First-principles data

Q: What does DFT (r2SCAN) give for CsInO₂ (R-3m, No. 166)?
A: The volume per atom is 17.0 Å³ per atom.

Q: What does r2SCAN+D4 give for GeF₂·H₂O (P2₁, No. 4)?
A: The net magnetic moment μ is 0.00 μB/atom.

Task: estimate the r2SCAN with spin-orbit coupling result for KPbBi (P-6m2).
Answer: Fermi-surface-averaged spin splitting in r²SCAN 125 meV

Task: estimate the GW (G₀W₀@r2SCAN) result for ilmenite-type sodium niobate (start: r²SCAN).
Answer: calculated electronic band gap 6.31 eV
Measurements on NaNbO3 (Pbcm) find a band gap of 3.48 eV.

Q: What does DFT (r2SCAN) give for ScCu2Al (Fm-3m)?
A: The ρ is 5.66 g/cm3, the formation energy ΔEcp relative to the most competing phases is -17 meV per atom, the crystal binding energy relative to isolated atoms is 4.29 eV atom⁻¹ and the DOS(EF) is 0.37 per eV per atom.

Q: What does DFT (r2SCAN) give for Zr₂Be₂SiB (Cmmm, No. 65) (no spin)?
A: The enthalpy of formation is -0.67 eV atom⁻¹.

Task: estimate the r2SCAN, averaged at 300 K result for Lu2O2IBr (R-3m).
Answer: mean hole effective mass mh* 0.93 m0

Q: What does DFT (r2SCAN) give for NaAs₃F₁₀ (P6₃, No. 173)?
A: The enthalpy of formation is -2.38 eV atom⁻¹.

Task: estimate the DFT (r2SCAN) result for Ba(N3)I (I4/mmm).
Answer: enthalpy of formation -0.79 eV atom⁻¹

Q: What does DFT (r2SCAN) give for Rb₂KTlF₆ (Fm-3m, No. 225)?
A: The volume per atom is 20.0 Å³ per atom.

Task: estimate the DFT (r2SCAN) result for ThRh₂ (P6₃/mmc, No. 194).
Answer: ρ 12.81 g/cm3, formation energy ΔEcp relative to the most competing phases 16 meV per atom, crystal binding energy relative to isolated atoms 6.44 eV atom⁻¹ and DOS(EF) 0.23 per eV per atom

Task: estimate the DFT (r2SCAN) result for Y₂ZnN₂S (P6₃/mmc, No. 194) (temperature: 300).
Answer: maximum directional lattice thermal conductivity at 300 K from the Boltzmann transport equation with r2SCAN 19.60 W/(m·K), isotropic average of the lattice thermal conductivity tensor at 300 K without isotopic disorder (phonon Boltzmann equation, r2SCAN meta-GGA) 17.78 W/(m·K), r2SCAN BTE 4ph share of heat-carrying phonon scattering at T = 300 K 5 % and phonon MFP at 50% of cumulative κL at 300 K from the Boltzmann transport equation with r2SCAN 65.3 nm

Q: What does r2SCAN+rVV10 give for barium disilicide (BaSi₂) (R-3m, No. 166)?
A: The plasma frequency along the direction where it is highest is 4.04 eV and the plasma frequency anisotropy ωp,max/ωp,mid is 2.0.

Q: What does DFT (r2SCAN) give for Ag6SbAsS6 (R3)?
A: The ρ is 5.51 g/cm3, the formation energy ΔEcp relative to the most competing phases is 7 meV per atom and the crystal binding energy relative to isolated atoms is 3.07 eV atom⁻¹.

Q: What does DFT (r2SCAN) give for CaTaN₂ (P6₃/mmc, No. 194)?
A: The enthalpy of formation is -1.42 eV atom⁻¹.
Experimentally, CaTaN2 (R-3m) has a formation enthalpy of -643.7 kJ/mol (powder, high-temperature oxide melt drop solution calorimetry).

Task: estimate the hybrid DFT (HSE06) result for ZnGaSnP₃ (Cc, No. 9).
Answer: net magnetic moment μ 0.00 μB/atom

Task: estimate the DFT (r2SCAN) result for LaRu₂As₂ (I4/mmm, No. 139).
Answer: volume per atom 19.1 Å³ per atom

Q: What does phonons alone in r2SCAN, at 300 K give for LiRhSb (P4/nmm, No. 129)?
A: The r2SCAN electron mean free path at 300 K is 3.7 nm.

Q: What does r2SCAN+D4 give for GaSe₂ (P2₁, No. 4)?
A: The volume per atom is 27.1 Å³ per atom.

Q: What does DFT (PBE) give for YbCuSiH (P4/nmm, No. 129)?
A: The net magnetic moment μ is 0.00 μB/atom.

Q: What does r2SCAN+rVV10 give for tellurium dioxide (TeO₂) (I4₁/a, No. 88)?
A: The ρ is 6.02 g/cm3, the formation energy ΔEcp relative to the most competing phases is 42 meV per atom and the crystal binding energy relative to isolated atoms is 3.81 eV atom⁻¹.
Measurements on TeO2 (P41212) find a cohesive energy of 3.57 eV per atom (heats of formation). Measurements on TeO2 (tetragonal 422, P41212) find a density of 5990 kg/m³.

Q: What does DFT (r2SCAN) give for LiScSi (P-62m, No. 189)?
A: The net magnetic moment μ is 0.00 μB/atom.

Task: estimate the hybrid DFT (HSE06) result for NaZr₂N₃ (C2/m, No. 12).
Answer: calculated electronic band gap 1.51 eV

Q: What does r2SCAN with spin-orbit coupling give for MgPtF₆ (R-3, No. 148)?
A: The electronic band gap Eg at the r²SCAN+SOC level is 2.89 eV.

Task: estimate the r2SCAN+rVV10 result for Sr4N2HCl (R-3m).
Answer: volume per atom 21.1 Å³ per atom

Q: What does the study of a defect in HSE06 (on r2SCAN+rVV10's structures) give for a V_I center in AsTeI (P3m1, No. 156)?
A: The HSE06 donor ionization energy is 0.61 eV, the HSE06 acceptor ionisation energy of the defect, measured from the top of the valence band is 0.82 eV and the depth of the deepest CTL from the closest band edge (HSE06 hybrid functional) is 0.61 eV.

Q: What does an optimally tuned hybrid (PBE-based) give for monoclinic indium germanate?
A: The tuned amount of Fock exchange in the short range is 31.6 % and the ⟨r²⟩ − ⟨r⟩² of the Wannier function used for tuning is 0.85 Å².

Q: What does DFT (PBEsol) give for cubic Laves phase TaBe₂?
A: The calculated electronic band gap is 0.00 eV.

Q: What does DFT (r2SCAN) give for calcite-type gallium borate?
A: The effective hole mass mh* along the direction of largest mass is 3.39 m0, the separation ΔE between the top valence band and the next lower band at the hole band edge is 0.00 eV, the minimum same-k energy spacing from the lowest conduction band to the next near the conduction band minimum is 2.19 eV and the smallest separation ΔE_min to the next band for near-edge hole states is 0.00 eV.

Q: What does r2SCAN+rVV10 give for YIrSn (P-62m, No. 189)?
A: The signed spin polarisation of the current (majority +, minority −) is 0.0 %, the root-mean-square band velocity at EF is 3.60 10⁵ m/s, the lowest plasma frequency ωp along any direction is 2.86 eV, the bulk resistivity times mean free path, ρ0λ is 18.4 10⁻¹⁶ Ω m², the ρλ along the best axis is 11.7 10⁻¹⁶ Ω m² and the highest ρλ among the transport axes is 25.8 10⁻¹⁶ Ω m².

Q: What does DFT (r2SCAN) give for Th₂Tc₃Al (P6₃/mmc, No. 194)?
A: The volume per atom is 19.5 Å³ per atom.

Q: What does DFT (PBEsol) give for Lu3ScPb2Te2 (R3m)?
A: The ω_log is 10.4 meV and the λ⟨ω²⟩ is 34 meV².